Computed values

Task: estimate the PBEsol result for Al substituting for Mn in NaMnCl3 [R-3] (1 in 6).
Answer: a 6.502 Å, c 18.42 Å, mean distance between the dopant and its 6 nearest neighbours 2.371 Å and relative variation of the volume per atom -0.984 %

Task: estimate the vdW-DF-cx result for the (110) surface of Hf2MnIn [P4/mmm] (8.9 Å film).
Answer: N(E) within ~0.2 eV of E$_F$ 0.828 states/eV per atom

Q: What does PBEsol give for Re replacing Ge in GaMnGe [P4/nmm, No. 129] (1 in 8)?
A: The N(E) within ~0.4 eV of E$_F$ is 0.577 states/eV per atom, the spin polarization around the Fermi energy is -28.60 %, the total spin magnetic moment of the cell is 10.03 μ_B and the maximum spin magnetic moment on a single atom is 1.912 μ_B.

Task: estimate the r2SCAN result for Fe replacing Ti in TiZn$_2$O$_4$ [P4$_3$22, No. 95] (1 in 4).
Answer: total spin magnetic moment of the cell 2.001 μ_B and maximum spin magnetic moment on a single atom 1.864 μ_B

Task: estimate the LDA result for Ni$_4$Co$_3$Fe$_2$Mn [Pmm2, No. 25] (remark: doubtful).
Answer: N(E) within ~0.4 eV of E$_F$ 1.341 states/eV per atom, spin polarization around the Fermi energy -32.17 % and maximum spin magnetic moment on a single atom 2.471 μ_B

Q: What does SG4 give for HfGeN$_2$O [Cc, No. 9]?
A: The calculated energy gap is 3.5 eV.

Task: estimate the LDA result for Bi replacing Sn in SnCuHf [I4/mmm, No. 139] (1 in 10).
Answer: N(E) within ~0.4 eV of E$_F$ 0.354 states/eV per atom

Task: estimate the PBEsol result for GeO2 [Pnma] (remark: doubtful: it relaxed to a cell whose proportions differ from the given one's by over 8%).
Answer: calculated minimum direct band gap 3.012 eV
Measurements on GeO2 (rutile, P42/mnm) find a band gap of 4.68 eV (10 K, optical absorption).

Task: estimate the r2SCAN+D3(BJ) result for a neutral native vanadium interstitial in Ni$_2$VTe$_3$ [P2$_1$/m, No. 11] (24-atom cell, from the pure elements) (remark: doubtful: it includes the strain energy of another functional's geometry).
Answer: ΔE$_f$ -0.6 eV

Q: What does r2SCAN give for a (110)-oriented FeMo$_4$Nb$_5$ surface [P4/mmm, No. 123] (9.0 Å film) (remark: doubtful: it includes the strain energy of another functional's geometry)?
A: The E$_{surf}$ is 2.6 J/m^2.

Task: estimate the MACE-MPA-0 (machine-learned potential) result for Al$_5$CuNi$_4$ [P4/mmm, No. 123].
Answer: arithmetic mean of the Voigt and Reuss shear moduli 62.83 GPa, isotropic Young's modulus in the Voigt–Reuss–Hill (VRH) scheme 166.9 GPa, elastic stiffness coefficient c$_{11}$ 203.5 GPa, elastic stiffness coefficient c$_{12}$ 141.9 GPa, elastic stiffness coefficient c$_{13}$ 145.1 GPa and elastic stiffness coefficient c$_{33}$ 189.8 GPa

Q: What does HSE06 give for VNa$_2$KO$_4$ [I$\bar{4}$2m, No. 121]?
A: The formation energy per atom is -2.2 eV/atom.

Task: estimate the OFR2 result for Rh replacing Cd in cinnabar-type CdTe [P3$_1$21, No. 152] (1 in 12).
Answer: substitutional energy 1.5 eV

Task: estimate the LDA result for Ta substituting for Sc in Sc2Fe3Al [P63/mmc] (1 in 12).
Answer: N(E) within ~0.4 eV of E$_F$ 1.020 states/eV per atom, spin polarization around the Fermi energy -12.22 %, total spin magnetic moment of the cell 20.62 μ_B and maximum spin magnetic moment on a single atom 1.463 μ_B

Task: estimate the HSEsol result for a 2D sheet of VMoS$_3$Se [Cm, No. 8] (1 layer).
Answer: N(E) within ~0.2 eV of E$_F$ 0.326 states/eV per atom

Q: What does MACE-MPA-0 (machine-learned potential) give for Co$_2$RuTa [I4/mmm, No. 139] (remark: without LO-TO splitting)?
A: The highest Γ-point phonon frequency is 189 cm-1.

Q: What does r2SCAN+rVV10 give for Sb replacing Ge (site 2 of 4) in Nb$_3$Sc$_2$Ge$_3$ [Amm2, No. 38] (1 in 12) (remark: doubtful: it includes the strain energy of another functional's geometry)?
A: The substitutional energy is 0.5 eV.

Task: estimate the PET-OMat-S (machine-learned potential) result for neutral Nb on the Zr site (site 1 of 2) in NbZr$_4$N$_5$ [R$\bar{3}$m, No. 166] (30-atom cell, from the pure elements).
Answer: ΔE$_f$ 1.6 eV

Task: estimate the HSE06 result for Cd replacing Ni in NiPt$_2$Fe [P4/mmm, No. 123] (1 in 8) (remark: doubtful).
Answer: total spin magnetic moment of the cell 42.85 μ_B

Task: estimate the PBEsol result for a (0001)-oriented Zn$_2$Co$_3$Nb$_2$ surface [R$\bar{3}$m, No. 166] (19.0 Å film).
Answer: E$_{surf}$ 1.2 J/m^2

Task: estimate the r2SCAN result for Ga replacing Ag in φ-In$_2$Ag [I4/mcm, No. 140] (1 in 8).
Answer: mean distance between the dopant and its 10 nearest neighbours 2.953 Å and relative variation of the volume per atom 0.217 %

Q: What does PBEsol give for a neutral interstitial B atom in Co$_7$PtSi$_3$Ge [Pm, No. 6] (24-atom cell)?
A: The N(E) within ~0.4 eV of E$_F$ is 0.792 states/eV per atom, the spin polarization around the Fermi energy is -13.91 %, the total spin magnetic moment of the cell is 4.327 μ_B and the maximum spin magnetic moment on a single atom is 0.566 μ_B.

Task: estimate the HSE06 result for a neutral missing Au atom (10-fold site) in Au$_{10}$Pd$_2$Ca [P$\bar{1}$, No. 2] (26-atom cell, from the pure elements) (remark: doubtful: it includes the strain energy of another functional's geometry).
Answer: ΔE$_f$ 0.8 eV

Task: estimate the HSE06 result for a (100)-oriented ordered Sn$_{0.25}$Si$_{0.75}$ surface [Pmmn, No. 59] (10.1 Å film, hydrogen-capped).
Answer: calculated minimum direct band gap 1.701 eV

Q: What does PBEsol give for a neutral missing Cu atom (site 1 of 4) in Cu$_8$Y$_3$Mg [Cm, No. 8] (36-atom cell, from the pure elements)?
A: The ΔE$_f$ is 1.3 eV.

Task: estimate the PBEsol result for ordered Mg$_{0.4}$Cd$_{0.6}$S$_{0.4}$Se$_{0.6}$ [Cm, No. 8].
Answer: incompressibility 53 GPa

Task: estimate the PBEsol result for B substituting for Te in TeO3 [R-3c] (1 in 8).
Answer: total spin magnetic moment of the cell 1 μ_B and maximum spin magnetic moment on a single atom 0.328 μ_B

Task: estimate the LDA result for neutral Al on the Ni site in Al$_4$NiRh$_3$ [P4/mmm, No. 123] (32-atom cell, from the pure elements) (remark: doubtful: it includes the strain energy of another functional's geometry).
Answer: ΔE$_f$ 1.5 eV

Task: estimate the r2SCAN result for Na replacing Bi in eulytite-type Bi$_4$Ge$_3$O$_{12}$ (1 in 8).
Answer: a 10.49 Å, mean distance between the dopant and its 3 nearest neighbours 2.397 Å and relative variation of the volume per atom -1.572 %

Q: What does r2SCAN give for a (11$\bar{2}$0)-oriented CoRu$_2$ surface [P$\bar{6}$m2, No. 187] (5.3 Å film) (remark: doubtful)?
A: The work function is 4.4 eV.

Q: What does PBEsol give for Hg$_3$BeS$_4$ [I$\bar{4}$2m, No. 121]?
A: The Debye temperature from elastic constants is 216.9 K.

Q: What does PBEsol give for AgBiBaSSe$_2$ [Cmcm, No. 63]?
A: The hole conductivity effective mass (directional harmonic mean) is 0.363 mₑ.